Formula  Space group  Case  Theory  Result  experiment
GaCo2Y6  Immm  -  DFT (r2SCAN)  density ρ 5.35 g/cm^3; decomposition energy (negative if stable) 19 meV atom⁻¹; cohesive energy 4.33 eV/atom; DOS at EF 0.65 per eV per atom  -
CoSbSe (100)  P2_13  -  r2SCAN+rVV10  EA (semi-local DFT) 4.55 eV; ionization potential (semilocal DFT) 5.25 eV  -
ScSbO4  Cmmm  -  hybrid DFT (HSE06)  calculated bandgap energy 3.47 eV  -
Lu3SbSe2  P-3m1  -  r2SCAN+rVV10  calculated bandgap energy 0.00 eV  -
Zr6ON2  Pnnm  -  r2SCAN+rVV10  Wulff shape elongation 1.11; Wulff shape flatness 1.03; dominant facet family's share of the equilibrium crystal shape (ECS) area 23 %; mean surface energy of the equilibrium morphology 2.16 J m⁻²; 5 nm particle formation energy -1.327 eV/atom; equilibrium morphology sphericity 0.96  -
NbNiAs  Pnma  (210) surface  RPBE  O adsorption energy (RPBE) -0.776 eV; RPBE adsorption energy of OOH 2.36 eV; RPBE adsorption energy difference ΔE_O − ΔE_OOH -3.14 eV  -
Ga3InN4  Cm  -  HSE06 with spin-orbit coupling where it matters, at 300 K  m*_DOS,e (HSE06) 0.17 m_0  -
Co3YB2 (10-11)  P6/mmm  non-spin-polarized  RPBE  γ_surf 1.91 J m⁻²  -
beta-Al2Te3  P21/c  -  r2SCAN+rVV10  magnetic moment per atom 0.00 μB/atom  -
SmIO5  C2/c  -  DFT (r2SCAN)  ΔEf -1.59 eV/atom  -
Tl4Sm5  P6_3/mcm  -  DFT (r2SCAN)  density ρ 9.88 g/cm^3; decomposition energy (negative if stable) 13 meV atom⁻¹; DOS at EF 0.65 per eV per atom  -
CdMg3Se4  P-43m  -  DFT (r2SCAN)  density ρ 3.87 g/cm^3; decomposition energy (negative if stable) 5 meV atom⁻¹; cohesive energy 3.33 eV/atom  -
Ir2Fe  Immm  dilute-limit Cu incorporation  DFT (r2SCAN)  copper heat of solution 0.23 eV; dissolution energy of copper at saturation 0.23 eV; volume change per Cu solute atom -1.9 Å³; solution enthalpy difference (at saturation minus from the element) 0.00 eV  -
Ca2P2Se6  P21/c  -  r2SCAN+rVV10  shear modulus μ 20 GPa; modulus of elasticity in tension 50 GPa  -
Bi2GeTe4  R3m  -  r2SCAN+D4  atomic volume 33.0 Å³ per atom  Bi2GeTe4 (R-3m): volume 29.61 Å³/atom (diffraction)
InSc2S4  Fd-3m  -  DFT (r2SCAN)  shear modulus μ 20 GPa; modulus of elasticity in tension 54 GPa  -
NbCu2AgSe4  P-42m  -  the study of doping limits (r2SCAN, against HSE06's band edges)  n-type dopability limit below the conduction-band minimum (CBM) 0.53 eV; Fermi-level limit for hole doping, measured upward from the top of the valence band -0.17 eV  -
GaFe4  I4/m  -  DFT (r2SCAN)  ΔEf -0.03 eV/atom  -
AuTl2Sn3  Cm  -  DFT (r2SCAN)  ΔEf 0.00 eV/atom  -
In2Rh3Tb  P-3m1  -  DFT (r2SCAN)  atomic volume 17.5 Å³ per atom  -
Sc2Ti2O7  C2/m  (20-1) surface  r2SCAN+rVV10  γ_surf 1.24 J m⁻²  -
NbZr2C3 (010)  Pnma  -  DFT (r2SCAN)  work function 3.49 eV  -
W3MnLi4O12  P1  -  r2SCAN+U  B0 113 GPa  -
Cu2SnTe3  Imm2  (010) surface  r2SCAN+rVV10  γ_surf 0.44 J m⁻²  -